Task: estimate the r²SCAN result for tetragonal LiBeP [P4/nmm, #129].
Answer: mean Li on-site force constant 34 N/m, mean Be on-site force constant 111 N/m and mean P on-site force constant 160 N/m

Task: estimate the r²SCAN result for Ba3Ta2O7 [I4/mmm] (remark: without LO-TO splitting).
Answer: ω_max(Γ) 555 cm^-1

Task: estimate the r2SCAN with spin–orbit coupling result for electrons in HgSnS [P21/m] (remark: The undoped crystal's own electrons and holes change the coefficient by 10 μV/K or more up to 10²⁰ per cm³ at 300 K, up to 10²⁰ at 600 K and up to 10²⁰ at 900 K, and the second set's often at heavier doping and lower temperature too. Those values, of which some even have their sign reversed, hang on the overlap, and on giving electrons and holes the same relaxation time. r2SCAN can close a real gap. HSE06 gives these bands no gap).
Answer: Seebeck coefficient at room temperature and a carrier concentration of 1e+18 cm⁻³ 49 uV/K, Seebeck coefficient at room temperature and a carrier concentration of 1e+19 cm⁻³ 45 uV/K, Seebeck coefficient at room temperature and a carrier concentration of 1e+20 cm⁻³ -17 uV/K and Seebeck coefficient at room temperature and a carrier concentration of 1e+21 cm⁻³ -38 uV/K

Task: estimate the r²SCAN result for hexagonal YAuSn [P6_3mc, #186].
Answer: mean Y on-site force constant 106 N/m, mean Au on-site force constant 86 N/m and mean Sn on-site force constant 128 N/m

Task: estimate the r²SCAN result for LiSiB6 [Cmce].
Answer: electronic dielectric constant 7.86, ionic dielectric constant 3.15, index of refraction (n) 2.80, n_max − n_min 0.065, reflectivity below the band gap 0.225 and electronic contribution to the polarizability 11.7 Å³ per formula unit

Q: What does r²SCAN give for CrB-type YSi [Cmcm, #63]?
A: The temperature coefficient of resistance (TCR) at room temperature is 0.39 % per K, the specific electrical resistance at 77 K is 2.7 μΩ·cm, the electrical resistivity ρ at room temperature of a 8 nm wire oriented along the most favourable of the three axes is 17 μΩ·cm, the current-weighted electron mean free path at room temperature is 8.3 nm, the Drude scattering time τ at room temperature is 14 fs and the electronic contribution to the thermal conductivity at room temperature (Wiedemann–Franz law) is 31 W/m·K.

Task: estimate the r²SCAN result for tetragonal CuInGeS4 [I-4, #82].
Answer: single-axis rms displacement u_rms (Cu, 0 K) 0.054 angstrom, single-axis rms displacement u_rms (In, 0 K) 0.041 angstrom, single-axis rms displacement u_rms (Ge, 0 K) 0.042 angstrom and single-axis rms displacement u_rms (S, 0 K) 0.053 angstrom

Task: estimate the r²SCAN result for hexagonal La4MnOSe6 [P6_3mc, #186].
Answer: computed direct gap E_g^dir 2.08 eV

Task: estimate the r²SCAN result for post-aragonite SrCO3 [Pmmn, #59].
Answer: ε_s 20
When SrCO3 (Pnma) is measured, the static permittivity is 8.85 (powder, 298 K, dielectric measurement at 200 kHz).

Task: estimate the r²SCAN result for monoclinic SrAl2TeO6 [C2/c, #15] (at T = 600 K).
Answer: phononic part of the thermal conductivity for heat flow along the crystallographic a axis 2.8 W/m·K, b-direction phonon thermal conductivity k_ph 2.5 W/m·K and lattice thermal conductivity along [001] 3.3 W/m·K

Q: What does r2SCAN+rVV10 give for Ba4Se3S [R-3m]?
A: The lattice vibrational free energy at 50 K is 19 meV atom⁻¹, the lattice vibrational free energy at 100 K is 12 meV atom⁻¹, the lattice vibrational free energy at 200 K is -16 meV atom⁻¹, the lattice vibrational free energy at 298 K is -56 meV atom⁻¹, the lattice vibrational free energy at 600 K is -222 meV atom⁻¹ and the lattice vibrational free energy at 1000 K is -502 meV atom⁻¹.

Q: What does r²SCAN give for orthorhombic ordered ScTe0.2Se0.8 [Immm, #71] (remark: has imaginary modes)?
A: The phonon ω_min (imaginary modes negative) is -38 cm^-1 and the ω_max is 289 cm^-1.